PBE+D3(BJ) run on trigonal ordered NbS0.5Se1.5 (space group P3m1, #156) finished: E_f = -0.92 eV per atom
PBEsol run on β-Co finished: stiffness matrix element C12 = 194.0 GPa, stiffness matrix element C44 = 169.0 GPa, maximum site-projected spin moment = 1.732 μ_B, Hill-averaged Poisson ratio = 0.286, longitudinal wave speed c_L in a polycrystal = 6.564 km/s, polycrystalline transverse sound velocity = 3.592 km/s [observed: C12 = 160 GPa (298 K), C44 = 92 GPa (298 K), Poisson's ratio = 0.337 (β (fcc), 298 K); Co (P63/mmc): longitudinal speed of sound = 5.732 km/s, transverse speed of sound = 3000 m/s; Co (cubic close-packed (fcc), nanocrystalline, Fm-3m): ordered moment = 1.8 μB (film, 21.6 nm, for Co, 300 K, SQUID magnetometry)]